Computed values

compound  space group  functional  remark  volume [Å³ per atom]  measured
Li2ZrSiO5  P4/nmm  MACE-MPA-0 (machine-learned potential)  -  11.3  -
Al4PN3  P-43m  GGA-PBE  -  13.0  -
HfZrSn2S8  Pm  SevenNet-0+D3(BJ) (machine-learned potential)  -  21.8  -
Ge2SnSi5  R3m  GFN1-xTB (tight binding)  -  23.7  -
Na2TaNbO6  R3  GGA-PBE  -  12.3  -
Fe2Mn  P-3m1  MACE-MPA-0 (machine-learned potential)  not the ground state  10.8  -
SrCaBr2Cl2  R3m  MACE-MPA-0 (machine-learned potential)  -  29.9  -
CdTeMoO6  P-42_1m  PBE+D3(BJ)  -  14.2  volume = 14.05 Å³/atom (diffraction)
aluminum metaphosphate  Cc  MACE-MPA-0 (machine-learned potential)  -  12.2  AlP3O9 (P21/c): volume = 13.98 Å³/atom (296 K, diffraction)
rocksalt tin telluride  -  PET-MAD-S 1.6 (machine-learned potential)  -  32.6  volume = 31.11 Å³/atom (diffraction)
Bi3SbTe6  Cm  PBEsol+D3(BJ)  -  32.0  -
Sc2AlIn2GaN6  C2  SevenNet-l3i5 (machine-learned potential)  -  11.4  -
Ta4Nb2O15  Cm  GGA-PBEsol  -  12.8  -
K2AgP  Cmcm  GGA-PBEsol  -  27.4  volume = 28.14 Å³/atom (diffraction)
α-manganese arsenide  P6_3/mmc  PET-OMat-S (machine-learned potential)  -  15.8  MnAs (Pnma): volume = 16.73 Å³/atom (diffraction)
MgCd2Zn2HgO6  Cm  GGA-PBEsol  -  14.0  -
ScCrC2  P63/mmc  MACE-MPA-0 (machine-learned potential)  -  10.1  -
Si3GeC2  C2  GFN1-xTB (tight binding)  doubtful: it relaxed to a cell whose proportions differ from the given one's by over 8%  14.8  -
YVO4  I41/amd  LDA+U  -  12.7  volume = 13.28 Å³/atom (diffraction)
Ga2PN  P-4m2  GGA-PBE  -  16.0  -
InGa2Al3As2P4  P1  GFN1-xTB (tight binding)  -  22.5  -
dhcp palladium  P6_3/mmc  optB88-vdW  -  15.5  Pd (Fm-3m): volume = 14.75 Å³/atom (diffraction)
BaCaGa4P4  P-3m1  GGA-PBE  -  22.8  -
Ga3Al2Sb5  R3m  SevenNet-0 (machine-learned potential)  -  30.2  -